compound & space group & system & theory & remark & average volume per atom [Å^3/atom] & measured \\
\hline
Ag2ZnGe & F-43m & - & DFT (PBEsol) & - & 16.7 & - \\
Tl2CdCl4 & I4/mmm & - & r2SCAN meta-GGA & - & 30.3 & - \\
simple cubic bismuth & - & - & PET-OMat-S (machine-learned potential) & - & 35.3 & Bi (R-3m): volume = 35.38 Å³/atom (diffraction) \\
Cd2STe & P3m1 & - & DFT (PBEsol) & - & 29.3 & - \\
LiRuAl2 & Fm-3m & - & DFT (PBEsol) & - & 13.4 & - \\
MoPt & Pmma & (010) biaxial strain, ε = +2.25% & DFT-LDA & - & 15.1 & - \\
AuGaPAs & P3m1 & - & SevenNet-0 (machine-learned potential) & doubtful: it relaxed to a cell whose proportions differ from the given one's by over 8% & 22.8 & - \\
AuGa2 & Fm-3m & (001) biaxial strain, ε = +1.5% & r2SCAN meta-GGA & - & 19.1 & unstrained AuGa2 (Fm-3m): volume = 18.57 Å³/atom (diffraction) \\
NaI & Fm-3m & - & DFT-LDA & - & 30.5 & volume = 33.90 Å³/atom (diffraction) \\
LaIn3 & Pm-3m & - & DFT (PBEsol) & - & 26.0 & - \\
Al3BN4 & P63mc & - & PET-OMat-S (machine-learned potential) & - & 9.4 & - \\
CaCu5-type YCu5 & P6/mmm & - & DFT-LDA & - & 13.8 & volume = 14.76 Å³/atom (diffraction) \\
SrZnAsF & P4/nmm & - & DFT (PBEsol) & - & 18.7 & - \\
ZrSiC2 & P3m1 & (0001) biaxial strain, ε = -3% & MACE-MPA-0 (machine-learned potential) & - & 13.0 & - \\
antiperovskite Ca3NBi & - & - & DFT-LDA & - & 22.0 & volume = 23.36 Å³/atom (diffraction) \\
Sc3AgN & Pm-3m & - & DFT-LDA & - & 16.2 & - \\